Within r2SCAN, rhombohedral Na2AgTlBr6 in R3, rhombohedral is found to have a volume of 30 Å3/atom. orthorhombic ScHf2N in Cmmm, orthorhombic (same cell size and shape as ScTi2N) was studied in HSE06, where its theoretical bandgap energy equals 0.0 eV. 1T-hafnium diselenide was studied in LDA, where its volume equals 23 Å3/atom. tetragonal BaLuIn2 in P4/mmm, tetragonal was studied in AM05 (remark: doubtful: it includes the strain energy of another functional's geometry), where its formation energy equals -0.4 eV/atom. Bi4SSeTe4 in Pm was studied in LDA, where its volume equals 30 Å3/atom. RhAl3 in Cmcm was studied in TPSS, where its electronic density of states near the Fermi level (within about 0.2 eV) equals 0.258 states/eV per atom and its energy per atom referenced to the P63/mmc structure equals -25.63 meV atom⁻¹. Within SOGGA11, tetragonal Rh2AgZn3 in P4/mmm, tetragonal is found to have a formation energy of -0.3 eV/atom. tetragonal HfTiNbGe in P4mm, tetragonal was studied in HSE06, where its theoretical bandgap energy equals 0.0 eV. hexagonal BaPtZn in P-6m2, hexagonal was studied in r2SCAN, where its electronic density of states near the Fermi level (within about 0.2 eV) equals 0.344 states/eV per atom, its ⟨vF⟩ equals 5.730 10⁵ m/s, its free-carrier plasma energy averaged over all directions equals 3.800 eV, its in-plane Drude plasma frequency equals 4.153 eV, its Drude plasma frequency for light polarized along c equals 2.969 eV and its direction-averaged ρλ equals 24.63 10⁻¹⁶ Ω m². Within PET-OMat-S (machine-learned potential), orthorhombic KAuSe in Cmcm, orthorhombic is found to have a volume of 33 Å3/atom. Experimentally, it has a volume of 29.27 Å³/atom (diffraction). orthorhombic GaAlPSb in P2221, orthorhombic was studied in TASK, where its electron effective mass m* equals 0.26 m_0. Within r2SCAN, trigonal InAl2N3 in P-3m1, trigonal is found to have a volume of 10 Å3/atom. cinnabar mercury telluride was studied in HSE06, where its theoretical bandgap energy equals 1.2 eV. Measurements on HgTe (phase not stated) find a band gap of 0.0 eV (zero-gap material). MgMoRu2 in P4/mmm was studied in rSCAN, where its electronic density of states near the Fermi level (within about 0.2 eV) equals 0.511 states/eV per atom and its ⟨vF⟩ equals 3.798 10⁵ m/s. tetragonal TiPd4 in I4/m, tetragonal (same cell size and shape as CrPd4) was studied in PBEsol+SOC, where its theoretical bandgap energy equals 0.0 eV. tetragonal AuBiF4 in I41/amd, tetragonal was studied in HSE12s, where its theoretical bandgap energy equals 3.9 eV. rhombohedral magnesium cyanamide (MgCN2) in R-3m, rhombohedral was studied in r2SCAN, where its mean high-frequency relative permittivity equals 3.208, its mean long-wavelength refractive index equals 1.791 and its optical anisotropy Δn (ne − no) equals 0.505. Within LAK, tetragonal TiNbAl2 in P4/mmm, tetragonal is found to have a volume of 17 Å3/atom. Within r2SCAN, tetragonal Na2BiOF5 in I4mm, tetragonal is found to have an electron effective mass m* of 0.83 m_0. hexagonal MnPd5 in P-62m, hexagonal ([1-100]–[11-20] shear strain: +2.25%) was studied in PBEsol (remark: not the ground state), where its electronic density of states near the Fermi level (within about 0.2 eV) equals 1.313 states/eV per atom, its spin polarization P close to the Fermi level equals 19.96 %, its largest on-site spin moment equals 3.947 μB, its strain energy Es equals 1.038 meV atom⁻¹ and its stress in shear equals 1.064 GPa. rhombohedral CsRb2Na3As2 in R-3m, rhombohedral was studied in r2SCAN, where its formation energy equals -0.5 eV/atom. Within HSE06, rhombohedral potassium tribromide (KBr3) in R-3m, rhombohedral is found to have a theoretical bandgap energy of 3.2 eV. tetragonal TiNiCu in I4mm, tetragonal was studied in r2SCAN, where its volume equals 13 Å3/atom. Within SCAN0, LiHgSeI in R3m is found to have a theoretical bandgap energy of 1.6 eV.